formula	space group	system	lab value	theory	bulk modulus B0 [GPa]
AgAu2Pb intermetallic	Cmc21, orthorhombic	-	-	PBEsol	89
Mn3Ga intermetallic	Pmm2, orthorhombic	-	-	HSE06	57
Y2S3	P21/m	on the lattice of Bi2S3	-	PBEsol	21
SbI3	C2/m, monoclinic	-	-	r2SCAN+rVV10	13
MgCdZn5O7 (magnesium cadmium zinc oxide)	R3m, rhombohedral	-	-	MACE-MPA-0 (machine-learned potential)	118
Y5Cu4Al	P4/mmm	-	-	PBEsol	76
Nb8Ag intermetallic	I4/mmm, tetragonal	-	-	GFN1-xTB (tight binding)	111
Y2AsTe	R-3m, rhombohedral	-	-	PET-OMat-S (machine-learned potential)	67
LuCu6S8 (lutetium copper sulfide)	Fm-3m, cubic	-	-	r2SCAN	71
CaMg5InGa intermetallic	C2/c, monoclinic	on the lattice of CaMg5AlGa	-	PBEsol	44
LaAgF4 (lanthanum silver fluoride)	P4/mmm, tetragonal	-	-	PET-MAD-S 1.6 (machine-learned potential)	72
Pt3Ag5 intermetallic	P4/mmm, tetragonal	-	-	PET-MAD-S 1.6 (machine-learned potential)	120
WMo2Pt	Amm2	-	-	PET-MAD-S 1.6 (machine-learned potential)	247
HfNbO4 (hafnium niobium oxide)	I-4m2, tetragonal	-	-	SevenNet-0 (machine-learned potential)	155
Kr	P63/mmc, hexagonal	-	Kr (solid, Fm-3m): bulk modulus 3.34 GPa (4 K, piston-cylinder compression)	r2SCAN+D3(BJ)	3
TeAsI	C2/m, monoclinic	-	-	HSE06+D3	16
Ba4Hf3TiO11	P4mm	-	-	PBEsol	150
Y2Ge3Si2	C2/m, monoclinic	-	-	PET-OMat-S (machine-learned potential)	70
Co2WGe3	P-4m2	on the lattice of Co2WSi3	-	PBEsol	266
Sc2SbPO6	R3m	-	-	PBEsol	90
Ti7Ni6 intermetallic	R-3m, rhombohedral	-	-	PBEsol	169
SrNiPdSn intermetallic	P-6m2, hexagonal	-	-	SevenNet-0 (machine-learned potential)	48
SrZn4Ge3 (strontium zinc germanide)	P4/mmm, tetragonal	-	-	MACE-MPA-0 (machine-learned potential)	55
KAuCdSe2 (potassium gold cadmium selenide)	P2/c, monoclinic	-	-	PET-MAD-S 1.6 (machine-learned potential)	22
PbSnMgSe3	Imm2	-	-	SevenNet-0 (machine-learned potential)	54
Pd3Ga intermetallic	Pm-3m, cubic	-	-	r2SCAN	178
La6Co2Pd	P-31m	-	-	PBEsol	22
Co3AgNi4	P4/mmm	-	-	MACE-MPA-0 (machine-learned potential)	185
V3MoN2 (vanadium molybdenum nitride)	P3m1, trigonal	-	-	HSE06	280
LuCu3P2 (lutetium copper phosphide)	P-3m1, trigonal	-	-	PBEsol	131
Li6AsSb	P-6m2, hexagonal	-	-	LDA	35
AgInTe2	I-42d	-	bulk modulus 34.01 GPa (powder)	PBEsol	44